HSE06 run on Mn2BaN2 (P21/m, monoclinic) finished: computed energy band gap = 1.37 eV
r²SCAN run on Sc3N (P-3m1, trigonal) finished: formation energy per atom = -1.08 eV per atom
r²SCAN+U+rVV10 run on V2O5 (P21/m, monoclinic) finished: atomic volume = 13.9 A^3/atom; vs measured: V2O5 (Pmmn): volume 12.80 Å³/atom (292 K, diffraction)
r²SCAN+rVV10 run on Sn2GeAs4 (P1) finished: net spin moment = 0.00 μB per atom
r²SCAN run on K3RuNb2O6(BO3)2 (Ima2) finished: atomic volume = 12.8 A^3/atom
PBEsol run on CrMgN2 (R-3m, rhombohedral) finished: net spin moment = 0.00 μB per atom
r²SCAN+U run on CsCuZnF6 (Cm) finished: bulk modulus B = 61 GPa
r²SCAN+DMFT at 600 K with U = 5.6 eV and a fixed double counting, paramagnetic run on ordered Hf0.25Zr0.25Ti0.5Mn2 (R3m, rhombohedral), u: 5.6, double counting: fixed, bands: r2scan, kelvin: 600 finished: paramagnetic DMFT band gap = 0.0 eV, maximum persistent local moment μ_loc (one Cartesian component, paramagnetic DMFT) = 1.00 Bohr magnetons, largest DMFT instantaneous local moment m_inst along the spin quantisation axis = 2.30 Bohr magnetons
r²SCAN+U run on VP2O6 (C2/c, monoclinic) finished: largest site-resolved magnetic moment = 2.25 Bohr magnetons, magnetisation μ0M = 0.00 T, energy change from FM to the most stable non-FM ordering = -28 meV per magnetic atom
r²SCAN run on RhV4 (C2/m, monoclinic), (1 1 -1) surface plane finished: specific surface energy = 3.04 J m-2
the Wannier-Mott model (on r²SCAN's masses and permittivity) run on ordered Ga0.75Al0.25N (Pmn21, orthorhombic) (remark: by the Wannier-Mott model) finished: computed excitonic binding energy entering the optical bandgap = 0.08 eV
r²SCAN run on Co2FeMo6B6 (Immm, orthorhombic) finished: net spin moment = 0.00 μB per atom
r²SCAN run on HfZn2GeO6 (P21/c, monoclinic) finished: formation energy per atom = -2.27 eV per atom
r²SCAN run on GaScCu2S4 (I-4, tetragonal) finished: bulk modulus B = 80 GPa
r²SCAN run on Mn3Zr3N (Fd-3m, cubic) finished: formation energy per atom = -0.69 eV per atom
r²SCAN+rVV10 run on AcMgAgBiAs (P3m1) finished: shear modulus G = 28 GPa, E-modulus = 71 GPa
r²SCAN run on SrTiInSi2 (P21/m) finished: calculated density = 4.74 g/cc, energy above the lowest-energy combination of other phases = 75 meV/atom, energy of cohesion = 4.20 eV per atom, density of states at the Fermi energy = 0.28 per eV per atom
r²SCAN+rVV10 run on B3Se (P-3m1) finished: formation energy per atom = -0.01 eV per atom
r²SCAN+rVV10 run on VTiPb2O6 (I4mm, tetragonal) finished: formation energy per atom = -2.39 eV per atom
r²SCAN+rVV10 run on In2GeTe (I-42d, tetragonal), (1 1 0) surface plane finished: specific surface energy = 0.56 J m-2
r²SCAN+rVV10 run on GaCO3F (P21/m, monoclinic) finished: formation energy per atom = -1.91 eV per atom
r²SCAN run on NbTi2Zr (P6/mmm, hexagonal) finished: atomic volume = 19.2 A^3/atom
r²SCAN+D4 run on GaSbSe (P3m1, trigonal) finished: calculated density = 5.47 g/cc, energy above the lowest-energy combination of other phases = 170 meV/atom
r²SCAN run on YCa2P (P4mm, tetragonal) finished: formation energy per atom = -0.83 eV per atom
r²SCAN run on Mn2Na3P3 (P21/m, monoclinic) finished: formation energy per atom = -0.51 eV per atom
r²SCAN run on Nb2MnC2 (P-3m1) finished: atomic volume = 12.3 A^3/atom
r²SCAN run on Ti2Zn3Sn (I41md) finished: formation energy per atom = -0.26 eV per atom
r²SCAN run on CuNiV2 (P21/m, monoclinic) finished: atomic volume = 12.1 A^3/atom
r²SCAN+rVV10 run on CoSi2Bi (Immm, orthorhombic) finished: calculated density = 6.96 g/cc, energy above the lowest-energy combination of other phases = 650 meV/atom, energy of cohesion = 3.96 eV per atom, density of states at the Fermi energy = 0.56 per eV per atom
PBEsol run on MnV2N3 (Amm2) finished: formation energy per atom = -0.99 eV per atom
r²SCAN run on hexagonal GaPtMn (P63/mmc, hexagonal), (0001) surface plane finished: E_vac − EF = 3.76 eV
r²SCAN run on Ga2Sr (P6/mmm, hexagonal) finished: net spin moment = 0.00 μB per atom